Q: What does DFT-r2SCAN give for B2 SiCo?
A: The volume is 10.5 Å³/atom.

Q: What does DFT-PBE give for RuCoZnSi (space group F$\bar{4}$3m) (at 6 GPa)?
A: The volume is 12.3 Å³/atom.

Q: What does PBE+U give for Sr2NiBi2O6 (space group Cmce)?
A: The volume is 16.9 Å³/atom.

Task: estimate the PET-MAD-S 1.6 (machine-learned potential) result for TlI (space group Fm-3m).
Answer: volume 43.6 Å³/atom
Experiment gives TlI (Pm-3m) a volume of 36.99 Å³/atom (diffraction).

Task: estimate the DFT (LDA) result for Zr$_2$GeSiO$_8$ (space group I$\bar{4}$) (ε_[100] = -1%, uniaxial).
Answer: volume 9.9 Å³/atom

Q: What does PET-OMat-S (machine-learned potential) give for AlBNAs (space group R3m)?
A: The volume is 12.7 Å³/atom.

Q: What does CHGNet 0.3.0 (machine-learned potential) give for W$_4$MoN$_5$ (space group Amm2) (ε_[010] = +2%, uniaxial)?
A: The volume is 10.4 Å³/atom.

Q: What does DFT-PBE give for Ru$_2$CoNiSi$_8$ (space group R3m) (at 4 GPa)?
A: The volume is 13.8 Å³/atom.